First-principles data

Crystal  Space group  System  Method  Remark  Result  expt.
rhombohedral Ta6Nb  R-3  -  r²SCAN+SOC  -  density of states within about 0.4 eV of the Fermi level 1.317 states/eV per atom  -
LiCrBr4  P2/m  sheet, 1 layer  PBEsol+SOC  -  net moment 0.50 μB per atom  -
MnFe3PtPd  -  thin film exposing the (110) face, ≈8-Å-thick layer with the outermost Mn substituted by Ti, indices in the ordered crystal's lattice basis  DFT (r2SCAN)  doubtful  net moment 1.77 μB per atom  -
NiAu2Zn  -  thin film exposing the (110) face, thickness: approx. 8 Å  rev-vdW-DF2  -  density of states within about 0.2 eV of the Fermi level 0.482 states/eV per atom  -
filled skutterudite Co4SnSb12  -  neutral antisite antimony on the cobalt sublattice, pure-element reservoirs, 34-atom supercell  DFT (PBEsol)  doubtful  defect formation energy 3.28 eV  -
tetragonal CsNa2SbSe4  I-42m  -  hybrid DFT (HSE06)  -  lattice constant a 7.694 Å; lattice constant c 9.316 Å  -
Ir2RhGa6  P-3m1  neutral Ir vacancy, 36-atom cell, from the pure elements  hybrid DFT (HSE06)  doubtful: it includes the strain energy of another functional's geometry  defect formation energy 1.37 eV  -
rhombohedral La3Y5S8  R-3m  neutral sulfur vacancy (next to 2 La and 4 Y), cell size N_atoms = 32  HSEsol  -  density of states within about 0.4 eV of the Fermi level 0.400 states/eV per atom  -
monoclinic ScCu4In3O8  P2/m  neutral indium vacancy (site 2 of 3), cell size N_atoms = 32  hybrid DFT (HSE06)  -  calculated widest gap near the Fermi level 0.748 eV; calculated gap between filled and empty levels 0.000 eV; net spin moment of the cell 3 μB; largest spin moment on one atom 0.360 μB  -
cubic LiScPdGe  F-43m  (110) facet, film 6.6 angstroms in thickness  hybrid DFT (HSE06)  doubtful: it includes the strain energy of another functional's geometry  surface energy 1.22 J/m²  -
tetragonal Ti8Mn2CoRh5  I4/mmm  -  PET-OMat-S (machine-learned potential)  -  volume 14.3 Å³ per atom  -
CdI2-type PdTe2  -  aluminum at the palladium position, 1 out of 9  PBEsol+DMFT  -  largest lasting moment of a d shell in the paramagnet 0.029 μB; largest instantaneous moment of a d shell 0.815 μB  -
tetragonal Ti5MoCo4  P4/mmm  neutral titanium vacancy (site 2 of 3), pure-element reservoirs, 40-atom supercell  DFT (LDA)  doubtful: it includes the strain energy of another functional's geometry  defect formation energy 3.10 eV  -
monoclinic U2SbAsSe2  P2_1/m  -  DFT (PBEsol)  -  density of states within about 0.4 eV of the Fermi level 1.833 states/eV per atom; spin polarisation near the Fermi level 81.27 %; largest spin moment on one atom 2.119 μB  -
YAl  -  thin film exposing the (001) face, around 11 angstroms thick, outermost aluminum swapped out for silicon  DFT (r2SCAN)  -  density of states within about 0.2 eV of the Fermi level 0.800 states/eV per atom  -
In12Ga3Si2N13  C2  far pair  PET-OMat-S (machine-learned potential)  -  interaction energy of the pair (negative for attraction) -0.471 eV  -
monoclinic Fe4Pd3Ni  C2/m  (010) facet, film 6.8 angstroms in thickness  r²SCAN+rVV10  doubtful  spin polarisation near the Fermi level -60.28 %  -
RhGaSe3  -  neutral Ga vacancy in a sheet, 20-atom cell  SCAN  -  electron affinity 5.70 eV  -
K2LaReN4  I-4  (100) surface, 15.2 Å film  hybrid DFT (HSE06)  -  ionization potential 3.96 eV  -
tetragonal CaMgY2  P4/mmm  (110) facet, film 10.6 angstroms in thickness  DFT (r2SCAN)  -  calculated band gap 0.00 eV  -
CrMnRuSb  F-43m  (110) surface, 6.5 Å film  DFT (PBEsol)  -  mean distance to the nearest neighbour 2.563 Å; distance between the film's outermost nuclei 5.010 Å; shortest distance between two atoms 2.459 Å  -
monoclinic Pd8Au  C2/m  -  DFT (r2SCAN)  -  volume 15.3 Å³ per atom  -
monoclinic Ca6Zn5Ga  C2/m  -  DFT (r2SCAN)  -  lattice constant a 5.129 Å; lattice constant b 15.40 Å; lattice constant c 7.394 Å  -
monoclinic SrPb2O2Cl2  C2/m  ultrathin sheet, 2 ML  HISS  -  calculated smallest direct gap 4.092 eV  -
Mg2Si  Fm-3m  -  N12  -  volume 19.9 Å³ per atom  volume 21.34 Å³/atom (diffraction)
Pd3CuZn  Cmcm  (001) surface, 8.1 Å film  hybrid DFT (HSE06)  -  work function 4.79 eV  -
ScFe6Ga6  C2/m  Si substituting for Ga (site 2 of 3), 1 in 12  hybrid DFT (HSE06)  doubtful: it includes the strain energy of another functional's geometry  substitution energy -0.10 eV  -
KLi2SbSe4  I-42m  Bi substituting for Se, 1 in 16  rSCAN  doubtful: it includes the strain energy of another functional's geometry  substitution energy 1.92 eV  -
trigonal Pt2AuTe3  P-3m1  (0001) facet, film 15.3 angstroms in thickness  hybrid DFT (HSE06)  -  work function 5.01 eV  -
orthorhombic AlB2PAs2  Imm2  neutral antisite phosphorus on the arsenic sublattice, pure-element reservoirs, 30-atom supercell  SCAN+rVV10  doubtful: it includes the strain energy of another functional's geometry  defect formation energy -0.44 eV  -
tetragonal Ti2MnFePt2Ga2  P-4m2  copper at the manganese position, 1 out of 4  DFT (PBEsol)  -  density of states within about 0.4 eV of the Fermi level 0.469 states/eV per atom; spin polarisation near the Fermi level 18.92 %; net spin moment of the cell 4.051 μB; largest spin moment on one atom 1.393 μB  -
orthorhombic MgPtAl  Pnma  neutral aluminum self-interstitial, cell size N_atoms = 24  DFT (LDA)  -  density of states within about 0.4 eV of the Fermi level 0.323 states/eV per atom  -